{"formula": "CuPt-ordered InGaP2", "sg": "R3m", "case": "+1.5% uniaxial strain along [0001]", "xc": "revPBE+D3(BJ)", "cell volume per atom [Å3/atom]": 23.1}
{"formula": "PtCu3", "sg": "Pm-3m", "case": "at 5 GPa", "xc": "PBEsol", "remark": "doubtful", "average DOS within approximately ±0.2 eV of the Fermi level [states/eV per atom]": 0.478, "average electron speed at the Fermi level [10⁵ m/s]": 5.071}
{"formula": "hexagonal AsBaLi", "sg": "P-6m2", "case": "-1.2% isotropic strain within the (0001) plane", "xc": "PBEsol", "remark": "without LO-TO splitting", "maximum zone-center phonon frequency (no LO-TO splitting) [cm-1]": 379}
{"formula": "CSi9", "sg": "I-4m2", "xc": "GFN1-xTB (tight binding)", "G_Hill [GPa]": 52.35, "modulus of elasticity (Hill average) [GPa]": 134.3, "stiffness matrix element C11 [GPa]": 186.2, "stiffness matrix element C12 [GPa]": 51.62, "stiffness matrix element C13 [GPa]": 76.26, "stiffness matrix element C33 [GPa]": 148.2}
{"formula": "wurtzite InP", "xc": "MACE-MPA-0 (machine-learned potential)", "cell volume per atom [Å3/atom]": 26.7, "experimental value": "InP (F-43m): volume 25.03 Å³/atom (diffraction)"}
{"formula": "tetragonal O2Zr", "case": "+2.4% uniaxial deformation along [110]", "xc": "rigid-ion Morse (force field)", "remark": "doubtful", "E_strain [meV per atom]": 12.19, "axial stress under uniaxial loading (tensile positive) [GPa]": 14.66}
{"formula": "Ti3V2CN4", "sg": "R-3m", "case": "-2.4% uniaxial strain along [11-20]", "xc": "GFN1-xTB (tight binding)", "E_strain [meV per atom]": 4.400, "axial stress under uniaxial loading (tensile positive) [GPa]": -7.573}
{"formula": "rhombohedral ordered ZnGa1.5Al0.5O4", "sg": "R-3m", "xc": "PBE", "CBM effective mass [mₑ]": 0.27}
{"formula": "monoclinic Al5CoCu", "sg": "Cm", "xc": "r2SCAN", "ΔHf [eV/atom]": -0.19}
{"formula": "rock-salt PbS", "xc": "optB88-vdW", "G_Hill [GPa]": 30.35, "modulus of elasticity (Hill average) [GPa]": 76.21, "stiffness matrix element C11 [GPa]": 123.5, "stiffness matrix element C12 [GPa]": 16.21, "stiffness matrix element C44 [GPa]": 20.32, "experimental value": "shear modulus 31.9 GPa (galena, single crystal, 298 K), Young's modulus 70.4 GPa (ultrasonic pulse echo), C11 126.1 GPa (rock salt, 300 K), C12 29.8 GPa (galena, single crystal, 298 K), C44 24.8 GPa (cubic)"}
{"formula": "rhombohedral CrN5Ti4", "sg": "R-3m", "xc": "WC", "average DOS within approximately ±0.2 eV of the Fermi level [states/eV per atom]": 0.434, "spin polarization P close to the Fermi level [%]": -1.83, "highest spin moment of any atom [Bohr magnetons]": 1.960}
{"formula": "ordered GeSe0.5Te0.5", "case": "2D sheet", "xc": "rev-vdW-DF2", "ionization potential [eV]": 4.47}
{"formula": "InGa2Sb2As", "sg": "Imm2", "xc": "PBEsol", "calculated density [g/cm^3]": 5.581, "average nearest-neighbor distance [Å]": 2.553, "lattice parameter a [Å]": 4.323, "cell parameter along the b axis [Å]": 12.90, "unit-cell parameter c [Å]": 6.111, "average distance from the Ga site to its 4 nearest neighbors [Å]": 2.601}
{"formula": "GaAl2As3", "sg": "P3m1", "case": "-1.6% uniaxial strain along [1-100]", "xc": "GFN1-xTB (tight binding)", "cell volume per atom [Å3/atom]": 22.3}
{"formula": "rhombohedral Al2MgS2Se2", "sg": "R-3m", "case": "-2.4% isotropic strain within the (0001) plane", "xc": "LDA", "CBM effective mass [mₑ]": 0.42}
{"formula": "LaPd2Si2", "sg": "I4/mmm", "xc": "PBE", "calculated density [g/cm^3]": 7.332, "average nearest-neighbor distance [Å]": 2.622, "lattice parameter a [Å]": 4.304, "unit-cell parameter c [Å]": 9.974, "average distance from the Pd site to its 4 nearest neighbors [Å]": 2.508, "experimental value": "a = 4.284, c = 9.862 Å (ThCr2Si2-type tetragonal, powder X-ray diffraction)"}